Simulation summary

crystal	symmetry	method	result	experiment
PrFe2Si2	I4/mmm	r2SCAN meta-GGA	V/N 17 Å³ per atom	volume 16.21 Å³/atom (diffraction)
WAg2S4	No. 121	r2SCAN meta-GGA	total magnetic moment per atom 0.0 μB per atom	-
TiP2	No. 62	r2SCAN meta-GGA	V/N 14 Å³ per atom	-
BeSrSi2N4	No. 190	r2SCAN meta-GGA	total magnetic moment per atom 0.0 μB per atom	-